Task: estimate the r2SCAN result for Ga6Ba5O14 (Cmc21, #36).
Answer: ΔHf -2.5 eV atom⁻¹

Q: What does r2SCAN give for Pt5Mn (Cmmm, #65)?
A: The elongation of the Wulff polyhedron is 1.01, the Wulff shape flatness is 1.07, the area-averaged γ of the equilibrium crystal shape (ECS) is 1.82 J/m^2, the formation energy of a 5-nanometer particle is -0.134 eV atom⁻¹ and the Wulff crystal sphericity is 0.92.

Task: estimate the r2SCAN result for SnScO2 (R-3m, #166).
Answer: average volume per atom 15 A^3/atom

Q: What does r2SCAN+rVV10 give for TiSc2O5(110) surface (Cmc21, #36)?
A: The semilocal electron affinity χ = E_vac − EC is 2.99 eV and the semi-local DFT ionization potential (IP) is 6.72 eV.

Task: estimate the r2SCAN result for Co6YP4(11-21) surface (P-6m2, #187).
Answer: workfunction 4.2 eV

Task: estimate the r2SCAN result for Cd4Ag4Ba3 (Immm, #71).
Answer: average volume per atom 29 A^3/atom

Q: What does HSE06 give for TiCaN2 (P4/nmm, #129)?
A: The computed Eg^dir is 1.94 eV.

Q: What does PBEsol give for ZrB (Cmcm, #63)?
A: The ΔHf is -0.7 eV atom⁻¹.

In experiments on Ta2O5 (rhombic), the cohesive energy is 7.1745 eV per atom (0 K). In experiments on Ta2O5 (α (tetragonal)), the density is 8.37 g/cm³ (296 K).
Task: estimate the r2SCAN result for B-Ta2O5.
Answer: mass density 8.75 g/cm³, E_compound − E_competing phases -112 meV/atom and E_coh per atom 7.39 eV atom⁻¹

Q: What does HSE06 give for ZnInAsTe (R3m) (carriers: electrons)?
A: The smallest principal electron effective mass (HSE06) is 0.06 mₑ, the largest principal electron effective mass (HSE06) is 0.08 mₑ, the assured electron density-of-states effective mass (HSE06) is 0.06 mₑ, the HSE06 Fermi surface complexity factor for electrons is 0.9, the assured electron complexity factor (HSE06) is 0.9 and the HSE06 minimum direct CB1–CB2 splitting near the CBM is 1.47 eV.

Task: estimate the r2SCAN result for Ca3La3B5O15 (P63mc, #186).
Answer: rigidity modulus 61 GPa and modulus of elasticity 156 GPa

As measured, BiCd4O(BO3)3 (Cm) has a volume of 12.21 Å³/atom (293 K, diffraction).
Task: estimate the r2SCAN result for BiCd4O(BO3)3 (Cm).
Answer: average volume per atom 12 A^3/atom

Task: estimate the an optimally tuned hybrid result for BeMgSi2P4 (I-4, #82).
Answer: computed band gap Eg 2.1 eV

Task: estimate the r2SCAN result for MnHfSb2(01-12) surface (P-3m1, #164).
Answer: workfunction 4.5 eV

Task: estimate the r2SCAN+rVV10 result for NiMg2Sc2(001) surface (I4/mmm, #139) (no spin).
Answer: surface energy σ 0.9 J/m^2

Task: estimate the the study of doping limits (r2SCAN+rVV10, against HSE06's band edges) result for Sc2SrTe4 (Pnma, #62).
Answer: n-type pinning energy below the CBM -0.24 eV and Fermi-level limit for hole doping, measured upward from the top of the valence band -0.70 eV

Q: What does vdW-DF-cx give for TaHfSe4 (C2/m, #12)?
A: The magnetic moment per atom is 0.0 μB per atom.

Task: estimate the r2SCAN result for NbW2MoB4 (Amm2).
Answer: average volume per atom 11 A^3/atom

Task: estimate the r2SCAN result for AlCrVC(01-11) surface (P-3m1, #164).
Answer: surface energy σ 2.2 J/m^2

When Sn2La2O7 (Fd-3m) is measured, the band gap is 4.5 eV (pyrochlore).
Task: estimate the HSEsol result for Sn2La2O7 pyrochlore.
Answer: computed band gap Eg 4.6 eV

Q: What does r2SCAN give for the v_O^{×} defect in TaCuO3 (R-3c, #167)?
A: The vacancy-induced change in total magnetic moment is 0.00 Bohr magnetons.

Task: estimate the r2SCAN result for Cu2Tl2GeTe4(010) surface (Fmm2, #42).
Answer: ionization potential (IP) 3.9 eV

Q: What does r2SCAN give for GaNb3 (P42/n, #86)?
A: The mass density is 8.22 g/cm³, the E_compound − E_competing phases is 82 meV/atom, the E_coh per atom is 5.73 eV atom⁻¹ and the total density of states (TDOS) at EF is 0.84 per eV per atom.

Task: estimate the r2SCAN+U result for orthorhombic VCaO3.
Answer: gravimetric capacity when filled with Li 184 mAh/g